DFT results

Q: What does HSE06@PBE give for Al2 Ga1 In1 O6 (Cm) (uniaxially strained by -3% along [100], zero transverse strain)?
A: The calculated minimum direct band gap is 4.709 eV.

Task: estimate the MACE-MPA-0 (machine-learned potential) result for Al1 Ga2 In1 Sb4 (P3m1).
Answer: C44 20.85 GPa, ν_H 0.287, Vickers hardness H_V from an empirical formula 3.512 GPa, longitudinal wave speed c_L in a polycrystal 3.909 km s⁻¹, isotropic aggregate V_S 2.136 km s⁻¹ and elastic Debye temperature θ_D 225.1 K

Task: estimate the SevenNet-l3i5 (machine-learned potential) result for Co3 Rh1 Ru4 (Pmm2) (biaxially strained by +1% in the (001) plane).
Answer: volume 13.0 Å^3/atom

Q: What does DFT-PBEsol give for B20 manganese monosilicide (biaxially strained by -2.4% in the (001) plane)?
A: The density of states within about 0.2 eV of the Fermi energy is 0.756 states/eV per atom, the near-E_F spin polarization is -23.53 %, the largest atomic spin magnetic moment is 0.824 μB and the mean in-plane stress σ_∥ (positive = tensile) is -11.97 GPa.
Experiment gives unstrained MnSi (cubic B20, P213) an ordered moment of 0.4 μB (for Mn, helimagnetic ordered state).

Task: estimate the DFT (LDA) result for Hf4 Nb1 (P3̄m1).
Answer: density of states within about 0.2 eV of the Fermi energy 0.916 states/eV per atom

Task: estimate the MACE-MPA-0 (machine-learned potential) result for As1 P1 Sn1 Zn1 (I2₁2₁2₁).
Answer: lowest optical phonon frequency at Γ (imaginary shown as negative) 76.27 1/cm

Task: estimate the HSE06@PBE result for GeSiO4 (C2) (at 12 GPa).
Answer: calculated bandgap energy 6.13 eV

Q: What does DFT-PBE give for Sr5Zr3Si8 (C2)?
A: The average Sr-site bond length (7 nearest neighbors) is 3.188 Å.

Q: What does DFT (LDA) give for NiAs-type MgTe (P63/mmc) (at 3 GPa)?
A: The calculated minimum direct band gap is 2.204 eV.
In experiments on MgTe (F-43m) at ambient pressure, the band gap is 3.67 eV (2 K).

Task: estimate the RPBE result for a sheet of BSb.
Answer: calculated minimum direct band gap 0.423 eV

Task: estimate the DFT-PBEsol result for C15 Laves phase BaPd2 (Fd-3m) (on the lattice of BaRh2).
Answer: bulk elastic modulus 117 GPa

Q: What does revPBE give for hcp ruthenium metal (-2.4% (101̄0) biaxial strain, out-of-plane dimension fixed)?
A: The calculated bandgap energy is 0.00 eV.
In the lab, unstrained Ru (hexagonal, P63/mmc) shows a band gap of 0 eV (a metal, no gap).

Task: estimate the DFT-PBE result for Ba1 Bi1 Na1 O6 Zr1 (P4/nmm) (uniaxial [110] strain of -0.5%).
Answer: calculated minimum direct band gap 1.295 eV

Q: What does r²SCAN+SOC give for bismuth antimonate (BiSbO₄) (Cmmm) (biaxially strained by -0.8% in the (001) plane)?
A: The electron effective mass m* is 0.37 m₀.

Q: What does DFT-r2SCAN give for In1 N4 V3 (Pm3̄m) (remark: not the ground state; doubtful)?
A: The bulk elastic modulus is 237 GPa.

Task: estimate the PBE+U result for O6 Sn1 Ti2 (C222) (remark: doubtful).
Answer: electron effective mass m* 2.16 m₀

Q: What does PBEsol+D3 give for Ga1 In2 Sb3 (I4̄m2) (remark: doubtful: it includes the strain energy of another functional's geometry)?
A: The ΔH_f is -0.08 eV/atom.

Task: estimate the PBE+D3(BJ) result for B2 F8 Mg1 (P3̄m1) (remark: without LO-TO splitting).
Answer: highest-frequency Γ mode without LO–TO splitting 1210 1/cm

Q: What does DFT-PBE give for IrAg2CuAl2 (P-4m2) (remark: doubtful: it includes the strain energy of another functional's geometry)?
A: The ΔH_f is -0.07 eV/atom.

Q: What does rigid-ion Morse (force field) give for Ba2ZrTiO6 (P4/mmm) (-0.75% biaxial strain in the (001) plane)?
A: The volume is 13.6 Å^3/atom.

Task: estimate the DFT-PBEsol result for Bi1 Co2 Sb1 Zr2 (R3m).
Answer: ΔH_f -0.68 eV/atom

Task: estimate the DFT-PBE result for Co1 Ni1 Sn4 (P4/nmm).
Answer: density of states within about 0.4 eV of the Fermi energy 0.498 states/eV per atom

Task: estimate the DFT-r2SCAN result for a sheet of SrHfSe6 (remark: doubtful: it includes the strain energy of another functional's geometry).
Answer: ΔH_f -0.95 eV/atom

Task: estimate the DFT-PBE result for Heusler TiCo₂Mn (Fm3̄m).
Answer: volume 12.4 Å^3/atom

Q: What does rVV10 give for InGaS2 (P63mc)?
A: The electron effective mass m* is 0.12 m₀.

Q: What does DFT-PBE give for Cd1 Hg2 Te3 (C2) (uniaxial [100] strain of +3%) (remark: without LO-TO splitting)?
A: The highest-frequency Γ mode without LO–TO splitting is 171 1/cm.

Q: What does optB86b-vdW give for famatinite-type Ga₃AlAs₄ (biaxially strained by +0.5% in the (100) plane)?
A: The calculated bandgap energy is 0.70 eV.
As measured, Ga0.75Al0.25As (alloy, F-43m) has a band gap of 1.81 eV (film, 300 K, direct, reflectivity).

Q: What does DFT-PBEsol give for C2 Ca1 Cd1 O6 (R3̄) (+1.5% (101̄0) biaxial strain, out-of-plane dimension fixed)?
A: The elastic strain energy is 2.605 meV/atom and the mean in-plane stress σ_∥ (positive = tensile) is 2.746 GPa.

Q: What does DFT-PBE give for TiZr2O6 (Immm) (at 3 GPa) (remark: without LO-TO splitting)?
A: The highest-frequency Γ mode without LO–TO splitting is 650 1/cm.

Task: estimate the DFT-PBEsol result for Ag1 Au1 Sc2 (Fm3̄m).
Answer: density of states within about 0.2 eV of the Fermi energy 0.790 states/eV per atom, avg. Fermi velocity v_F 4.099 10⁵ m/s, shear modulus (VRH average) 37.65 GPa, Young's modulus (Voigt–Reuss–Hill average) 100.9 GPa, C11 135.2 GPa and C12 89.89 GPa

Task: estimate the PET-OMat-S (machine-learned potential) result for Cu1 Ga1 S1 Te1 (Pm).
Answer: volume 27.0 Å^3/atom

Task: estimate the GFN1-xTB (tight binding) result for Ge1 Si1 (P3m1) (P = 2 GPa) (remark: doubtful: the gap is so narrow that the bands may be crossed or inverted).
Answer: calculated bandgap energy 0.11 eV
In the lab, Si0.5Ge0.5 (alloy, amorphous) shows an optical gap of 1.43 eV (film, hydrogenated a-Si,Ge:H, about 50 at.% Ge, magnetron sputtered, Tauc plot).